Simulation summary

Formula  Space group  Case  measured  Theory  Remark  Result
LaYO2  R-3m  at 1.5 GPa  -  AM05  -  theoretical band gap 0.0 eV
1T-TiS2  P-3m1  +2.4% shear strain between [1-100] and [11-20]  -  HSE06+D3(BJ)  -  lowest optical phonon at the zone centre (negative if imaginary) 145.3 cm⁻¹
In3Al3P5As  No. 8  -  -  PBEsol  -  mean electron effective mass 0.26 electron masses
NbPt3  P4/mmm  on the lattice of MoPt3  -  r2SCAN  -  resistivity from phonons at 300 K (in the basal plane) 7.812 μΩ cm; resistivity from phonons at 300 K (along c) 22.27 μΩ cm; electron-phonon coupling constant λ 0.499; electrons' mean free path at 300 K 7.201 nm
WPt2Se4Te2  C2/m  -  -  optPBE-vdW  -  volume 24 Å³ per atom
hexagonal Ac2O3  P-3m1  at 8 GPa  -  r2SCAN  -  theoretical band gap 4.3 eV
YMoPb  No. 129  with the lattice vectors of YMoGe  -  r2SCAN+rVV10  -  density of states within about 0.2 eV of the Fermi level 0.782 states/eV per atom
Lu2MnNi3Ge4  C222  -  -  SevenNet-0 (machine-learned potential)  -  transverse speed of sound in a polycrystal 1.829 km/s; elastic Debye temperature 244.5 K
NiAu3  No. 139  -  -  EAM (force field)  -  energy relative to the P4/mmm structure -0.84 meV/atom
Ba2CN2Br2  No. 12  under biaxial strain of -1.5% in the (001) plane  -  r2SCAN+D4  -  energy relative to the unstrained cell 1.700 meV/atom; mean in-plane stress, positive in tension -0.693 GPa
Sr6Ag3AlSn2  C2  -  -  MS1  -  theoretical band gap 0.0 eV
Mg2Hg2S3Se  R3m  on the lattice of Mg2Cd2S3Se  -  PBEsol  -  theoretical band gap 0.2 eV
Mn2CrSn  No. 216  -  -  HSE03  -  volume 19 Å³ per atom
MgHg2Te3  I-4m2  -  -  PET-MAD-S 1.6 (machine-learned potential)  without LO-TO splitting  highest zone-center phonon frequency 255 cm⁻¹
Sr2ZnWO6  No. 87  -  -  HSE06  -  theoretical smallest direct gap 4.805 eV
NiO2  No. 186  under biaxial strain of -0.75% in the (0001) plane  -  HSE06+D3  -  theoretical smallest direct gap 2.914 eV; energy relative to the unstrained cell 1.722 meV/atom; mean in-plane stress, positive in tension -3.663 GPa
CaBi2HfO6  No. 146  6 GPa  -  HSE06+BSE  -  refractive index at 589 nm with excitons 2.584
gamma-GaSe  R3m  +2% uniaxial strain along [1-100]  unstrained GaSe (P63/mmc): volume 24.24 Å³/atom (diffraction)  r2SCAN+D3(BJ)  -  volume 25 Å³ per atom
ordered Mo0.25W0.75  No. 71  under biaxial strain of -1% in the (010) plane  -  EAM (force field)  -  energy relative to the unstrained cell 5.428 meV/atom; mean in-plane stress, positive in tension -5.585 GPa
Mg2AuRh  P4/mmm  -  -  PET-OMAD-S (machine-learned potential)  -  elastic constant C44 76.57 GPa; Poisson's ratio (Hill average) 0.354; longitudinal speed of sound in a polycrystal 4.097 km/s; transverse speed of sound in a polycrystal 1.950 km/s; elastic Debye temperature 261.1 K
ordered In0.5Ga0.5P0.75As0.25  No. 160  -  -  HSE12s  -  theoretical smallest direct gap 1.381 eV
ordered Ca0.5Sr0.5S0.5Te0.5  No. 160  -  -  rVV10  -  volume 30 Å³ per atom
KNaZn3O4  No. 8  -  -  PBEsol  -  mean electron effective mass 0.25 electron masses
Zr2GaC  No. 160  -  -  LDA  -  volume 16 Å³ per atom
Pd2ZnAl  No. 123  -  -  HSE06  -  bulk modulus 151 GPa
Cu2SiS3  No. 44  -  -  r2SCAN+rVV10  -  mean electron effective mass 0.40 electron masses
ordered Mg0.25Zn0.75Te0.75Se0.25  No. 38  -  -  HSE06  -  bulk modulus 46 GPa
TeSe2  No. 5  under uniaxial strain of -3% in the [010] direction  -  HSE06+D3  doubtful: the cell may not be fully relaxed  lattice constant a 8.100 Å; lattice constant c 5.229 Å; density 5.277 g/cm³; mean distance to the nearest neighbour 2.447 Å; shortest distance from Se to its first shell of neighbours 2.383 Å; mean transverse strain 0.687 %
Au4SnSb  No. 99  -  -  vdW-DF  -  volume 23 Å³ per atom
Cs2ZnTiTe4  I-42m  -  -  PBEsol  -  lowest optical phonon at the zone centre (negative if imaginary) 36.66 cm⁻¹; mean electronic relative permittivity 7.159; long-wavelength refractive index (mean over directions) 2.676
SnSi5  I-4m2  -  -  PBEsol  without LO-TO splitting  highest zone-center phonon frequency 477 cm⁻¹
BaMgPd2Zn2  P-3m1  +1% biaxial strain in the (11-20) plane  -  r2SCAN  -  density of states within about 0.2 eV of the Fermi level 0.401 states/eV per atom; energy relative to the unstrained cell 0.775 meV/atom; mean in-plane stress, positive in tension 0.667 GPa